Q: What does rev-vdW-DF2 give for PbGeBr2Cl2 in P21?
A: The calculated density is 5.13 g/cm^3 and the signed distance to the hull of all other phases (positive above) is 22 meV/atom.

Task: estimate the r2SCAN+rVV10 result for Cs₂AgGaF₆ in R-3m, no. 166.
Answer: magnetic moment per atom 0.00 Bohr magnetons per atom

Task: estimate the r²SCAN result for Cs₂(NO₃)Cl in Cm, no. 8.
Answer: calculated density 3.61 g/cm^3, signed distance to the hull of all other phases (positive above) 24 meV/atom and crystal binding energy relative to isolated atoms 3.67 eV per atom

Task: estimate the optB86b-vdW result for GeAs₄Te₇ in P-3m1, no. 164.
Answer: average volume per atom 27.7 A^3/atom

As measured, SnF2 (P212121) has a volume of 18.11 Å³/atom (diffraction).
Task: estimate the r²SCAN result for SnF₂ in Fm-3m, no. 225.
Answer: average volume per atom 16.5 A^3/atom

Task: estimate the r2SCAN+rVV10 result for CaTe₂Br in Cmcm, no. 63.
Answer: magnetic moment per atom 0.00 Bohr magnetons per atom

Q: What does isotropic Eliashberg theory in PBEsol give for SrLaTl₂ in Fm-3m, no. 225?
A: The isotropic Eliashberg Tc is 2.4 K.

Q: What does HSE06, of the electrons alone, at long wavelengths give for RaPbF4 in Cm?
A: The linear birefringence is 0.010 and the refractive index (RI) is 1.601.

Task: estimate the r²SCAN result for LiSrInN₂ in P2/m, no. 10.
Answer: average electron effective mass 0.18 m₀

Task: estimate the r2SCAN+rVV10 result for Ca₂Zn₂Br in R-3m, no. 166.
Answer: average volume per atom 25.1 A^3/atom

Q: What does r²SCAN give for Y₂Nb₃Ge₄ in P2₁/c, no. 14?
A: The calculated density is 7.31 g/cm^3, the signed distance to the hull of all other phases (positive above) is 10 meV/atom, the crystal binding energy relative to isolated atoms is 5.59 eV per atom and the D(EF) is 0.47 per eV per atom.

Q: What does crystal optics for second-harmonic generation (r2SCAN's bands, shifted to HSE06's gap) give for Li2CaTiO4 in I-42m (wavelength: 1064)?
A: The birefringence Δn at 1064 nm is 0.006.